Simulation summary

compound, symmetry, case, functional, remark, volume [Å^3/atom], observed
V2SiN2S2, P-6m2, -2.4% biaxial strain in the (0001) plane, DFT (PBE), -, 11, -
MgZnGaAl3O8, R3m, -1.6% equibiaxial strain in (0001), PET-OMat-S (machine-learned potential), -, 10, -
B2 SiRu, -, -0.8% equibiaxial strain in (001), DFT (PBEsol), -, 12, -
SnGeSeTe, R3m, -, DFT (PBEsol), -, 26, -
In6Se7, P2_1/m, -1.6% axial strain in the [010] direction, r2SCAN meta-GGA, -, 26, unstrained In6Se7 (P21): volume = 25.55 Å³/atom (diffraction)
ScTlTe2, I4/mcm, -, PET-MAD-S 1.6 (machine-learned potential), -, 34, -
hcp Ag, P6_3/mmc, -, PET-OMat-S (machine-learned potential), -, 18, volume = 17.81 Å³/atom (diffraction)
K2Hg3Te4, P-43m, P = 1 GPa, PET-OMAD-S (machine-learned potential), -, 37, -
Rh5B4, P6_3/mmc, P = 20 GPa, DFT (PBEsol), -, 10, Rh5B4 (P63/mmc) at ambient pressure: volume = 10.72 Å³/atom (diffraction)
SiGe, Imm2, -0.5% biaxial strain in the (010) plane, GFN1-xTB (tight binding), -, 23, -
InGaN2, Pmn2_1, +1% axial strain in the [010] direction, MACE-MPA-0 (machine-learned potential), -, 14, -
A-La2O3, -, -1% equibiaxial strain in (0001), DFT (PBEsol), -, 16, unstrained La2O3 (Ia-3): volume = 18.62 Å³/atom (diffraction)
In2PAs, P-4m2, -, DFT (PBEsol), -, 27, -
w-InN, -, -, GFN1-xTB (tight binding), -, 17, volume = 15.39 Å³/atom (diffraction)
AlB3N2As2, R3m, -, DFT (PBEsol), -, 11, -
wurtzite SiC, -, +2% equibiaxial strain in (11-20), MACE-MPA-0 (machine-learned potential), -, 11, unstrained SiC (P63mc): volume = 10.34 Å³/atom (diffraction)
Zn5STe4, R3m, -, PET-MAD-S 1.6 (machine-learned potential), -, 27, -
ZrCrN2, P-3m1, -, DFT (PBEsol), not the ground state, 10, -
2H-AlP, -, -, DFT (PBE), -, 21, -
PbGeS2, Pmc2_1, -0.5% axial strain in the [100] direction, optB88-vdW, -, 25, -
Mg2SnSiN4, I-4, P = 2 GPa, PET-OMat-S+D3(BJ) (machine-learned potential), -, 12, -
ZnCd2S2Se, P3m1, -, DFT (PBEsol), -, 24, -
GaAl2P3, P3m1, -, GFN1-xTB (tight binding), -, 22, -
CoMn2SnO6, R3, -, DFT (PBE), -, 11, -
Mo2S3Se, P3m1, -, MACE-MPA-0+D3(BJ) (machine-learned potential), -, 18, -
Mg2CdZnO4, Pm, -0.8% equibiaxial strain in (001), MACE-MPA-0 (machine-learned potential), -, 13, -
CSi3, P3m1, -, DFT-LDA, -, 14, -
Ta2NbN3, P-62m, -0.5% equibiaxial strain in (0001), DFT (PBEsol), -, 11, -
Pb8SeTe7, C2/m, -1.6% axial strain in the [010] direction, DFT (PBE), -, 35, -
MnPt4, I4/mmm, -, DFT (PBE), -, 15, -
cubic PrO2, -, P = 12 GPa, PET-OMat-S (machine-learned potential), -, 14, PrO2 (Fm-3m) at ambient pressure: volume = 13.08 Å³/atom (diffraction)
CaFCl, P63/mmc, +1.5% uniaxial strain along [1-100], DFT (PBE), -, 19, unstrained CaFCl (P4/nmm): volume = 17.23 Å³/atom (diffraction)